Simulation summary

| Compound | Symmetry | Method | Volume [Å³ per atom] | experiment |
|---|---|---|---|---|
| monoclinic Na6ZnSn2 | C2/m | PET-OMAD-S (machine-learned potential) | 28 | volume = 28.26 Å³/atom (293 K, diffraction) |